First-principles data

With RPBE, we obtain for a (100) film of Ga2O3 (gallium oxide) (thickness ≈ 12 Å, Al substituted for the outermost Ga) a valence band maximum below the vacuum level of 6.65 eV.
With GGA-PBEsol, we obtain for the (100) surface of TiAl3-type Pd3In (I4/mmm) (6.1 Å film) a D(E) averaged from about 0.2 eV below to about 0.2 eV above E_F of 0.752 states/eV per atom.
Calculations on TiSe2O6 (P21/c) with GGA-PBE (remark: doubtful: it includes the strain energy of another functional's geometry) yield a ΔE_f of -1.49 eV atom⁻¹.
In the lab, Tc (P63/mmc) shows a work function of 4.58 eV (polycrystal). With rev-vdW-DF2, we obtain for the hcp technetium (10-10) surface (9.4-Å-thick slab) a work function Φ of 4.75 eV.
With r²SCAN, we obtain for Ge(Si)^{0} (site 1 of 2) in trigonal Ge3Si2Sn (P3m1, No. 156) (24 atoms per supercell) a D(E) averaged from about 0.4 eV below to about 0.4 eV above E_F of 0.055 states/eV per atom.
With PET-OMat-S (machine-learned potential), we obtain for the (11-20) surface of CuPt-ordered GaAlAs2 (R3m) (4.0 Å film) a surface energy γ of 0.51 J m⁻².
With GGA-PBE, we obtain for a (101) film of TiH2 (titanium hydride) (thickness ≈ 8 Å, O substituted for the outermost H) a work function Φ of 4.87 eV.
As measured, GeSe (Pnma) has a band gap of 1.26 eV (nanostructure, 4 layers, diffuse reflectance). Calculations on a sheet of alpha-GeSe (Pnma) (2 layers) with r²SCAN yield a theoretical VBM–CBM gap of 1.21 eV.
With PBE+D3(BJ), we obtain for Bi(Se) (next to 3 Mo) in trigonal MoS2Se2Ta (P3m1, No. 156) (1/8 substitution) a length of lattice vector a of 3.298 Å, a lattice constant c of 12.37 Å, an average bond length at the dopant site (3 nearest neighbors) of 2.901 Å and a lattice volume change on a per-atom basis of 1.057 %.
Calculations on Se(Pt)^{0} (site 2 of 2) in triclinic PdPtS2Se2 (P-1, No. 2) (24 atoms per supercell) with GGA-PBEsol yield a theoretical energy gap between occupied and unoccupied states of 0.174 eV.
With PET-OMat-S (machine-learned potential), we obtain for the (11-20) surface of SrGe2 (P-3m1) (6.2 Å film) a surface energy γ of 0.60 J m⁻².
Calculations on B(Si) in willemite-II silicon nitride (I-43d, No. 220) (1/12 substitution) with GGA-PBEsol yield a length of lattice vector a of 6.401 Å, an average bond length at the dopant site (4 nearest neighbors) of 1.602 Å and a lattice volume change on a per-atom basis of -2.578 %.
Calculations on a neutral N interstitial in zinc-blende GaN (F-43m) (32-atom cell) with GGA-PBEsol yield a maximum change in position of a host atom of 0.649 Å.
With GGA-PBEsol, we obtain for RuRh3Ni2 (C2/m) a V/N of 12.6 A^3/atom.
Calculations on the (111) surface plane of cubic SrH2 (strontium hydride) (Fm-3m, No. 225) (10.2-Å-thick slab) with HSE06@PBE yield a valence band maximum below the vacuum level of 4.78 eV.
Calculations on the rhombohedral Ga4InSb5 (11-20) surface (R3m, No. 160) (4.4-Å-thick slab) with RPBE yield an electron affinity of 3.44 eV.
With GGA-PBEsol, we obtain for TaTi2NbO8 (Pmmm) a D(E) averaged from about 0.4 eV below to about 0.4 eV above E_F of 0.528 states/eV per atom, a spin polarization near the Fermi level of 13.75 % and a highest spin magnetic moment among all atomic sites of 0.167 Bohr magnetons.
With GGA-PBE, we obtain for a sheet of HfZrSe2Te2 (P2/m) (4 layers) a work function Φ of 4.93 eV.
Calculations on the monoclinic GaInO3 (100) surface (6.4-Å-thick slab) with GGA-PBEsol yield an electron affinity of 4.82 eV.
Calculations on a neutral B vacancy in AlBSb2 (R3m) (28-atom cell, from the pure elements) with PET-OMAD-S (machine-learned potential) yield a formation energy E_f of -1.19 eV.
With r²SCAN, we obtain for rhombohedral Pb2STe (R-3m, No. 166) a V/N of 30.5 A^3/atom.
With GGA-PBEsol, we obtain for the (001) surface of In2Ga (I4/mmm) (18.9 Å film) a surface energy γ of 0.49 J m⁻².
Calculations on the (100) surface plane of monoclinic MgTiO3 (magnesium titanate) (C2/m, No. 12) (12.7-Å-thick slab) with PBE+U yield a valence band maximum below the vacuum level of 7.32 eV.
With r²SCAN+SOC, we obtain for NaTh (Cmmm) a theoretical VBM–CBM gap of 0.00 eV.